Calculated properties

iron thiochromite in Fd-3m | optB86b-vdW (remark: not the ground state) | density of states within about 0.4 eV of the Fermi energy: 0.746 states/eV per atom | spin polarisation in the vicinity of the Fermi level: -27.76 % | maximum local spin moment: 2.983 μB; vs observed: ordered moment 3.69 μB (for Fe, at 4 K, by neutron diffraction, on a powder)
AgPtB in P-3m1, uniaxial strain ε = -1% along [11-20] | r²SCAN+D3(BJ)-ATM+SOC (remark: doubtful: the cells may differ in a second way, such as a distortion that only some of them made, so their differences needn't come from the stated change) | density of states within about 0.4 eV of the Fermi energy: 0.330 states/eV per atom